Calculated properties

Formula, Space group, System, Functional, Remark, Result, measured
tetragonal Hf3Tc2In, "P4/mmm, tetragonal", -, "Ziman's formula (on r²SCAN's electron-phonon coupling, with PBEsol's spin-orbit correction)", -, "rise of the phonon-limited resistivity with temperature at 300 K in r2SCAN, with any correction for spin-orbit coupling 0.361 % per K", -
MnFe14Ga, Cmmm, -, r2SCAN, -, net moment 2.48 μB per atom, -
tetragonal ZrGeSb, "P4/nmm, tetragonal", -, r²SCAN+D4, -, energy of formation -0.67 eV per atom, -
tetragonal FePd4, "I4/m, tetragonal", -, "Meep, on r²SCAN", -, wire-grid extinction ratio at 193 nm 8.7 dB; wire-grid transmittance at 193 nm 23 %, -
tetragonal Ti3P, "P42/n, tetragonal", (210) facet, r2SCAN, -, work function 3.31 eV, -
orthorhombic TlMgSbO4·6H2O, "Pmn21, orthorhombic", -, an optimally tuned hybrid with spin-orbit coupling, -, calculated band gap 6.44 eV, -
orthorhombic Li4Th3Si4, "Immm, orthorhombic", -, r2SCAN, -, net moment 0.00 μB per atom, -
triclinic CuV2O6, "P-1, triclinic", "gap: HSE06, wavelength: 193, period: 100, width: 30, height: 150", an index that was given by hand, with an index that was given by hand, wire-grid extinction ratio at 193 nm 36.0 dB; wire-grid transmittance at 193 nm 24 %; film's refractive index n at 193 nm 2.51; film's extinction coefficient k at 193 nm 1.38, -
triclinic Al9CrO12(BO3)2, "P1, triclinic", -, r²SCAN+U, -, bulk modulus 173 GPa, -
monoclinic Mg2HgTe3, "Cc, monoclinic", -, Boltzmann equation in r²SCAN+rVV10, -, "ratio of the best direction's lattice thermal conductivity to the worst's at 300 K by the Boltzmann equation in r2SCAN 1.21; lattice thermal conductivity in its worst direction at 300 K by the Boltzmann equation in r2SCAN 1.06 W/(m K); mean width of the phonons, as a share of their frequency, in r2SCAN with dispersion forces at 300 K 2.9 %; mean lattice thermal conductivity at 300 K by the Boltzmann equation in r2SCAN 1.18 W/(m K)", -
β-PtO2, "Pnnm, orthorhombic", -, QSGW with the vertex, -, band gap by QSGW with the vertex 1.88 eV; least direct gap by QSGW with the vertex 1.99 eV, "PtO2 (P-3m1): band gap 1.8 eV (nanostructure, quoted from Jin et al.)"
rhombohedral Nb3Mo13, "R-3m, rhombohedral", (01-12) facet, r2SCAN, -, surface energy 2.93 J/m², -
BaSiN2, Cmce, -, G0W0 with spin-orbit coupling, -, calculated band gap 4.64 eV, "band gap 4.1 eV (powder, diffuse reflectance)"
Hg5O2F5, P-1, -, r²SCAN+rVV10, -, energy of formation -1.17 eV per atom, -
rhombohedral NaLaSe2, "R-3m, rhombohedral", -, HSE06, -, lattice thermal conductivity in its best direction at 300 K by the Boltzmann equation in HSE06 3.51 W/(m K), -
rhombohedral Fe6Ga, "R-3m, rhombohedral", -, r2SCAN, -, calculated band gap 0.00 eV, -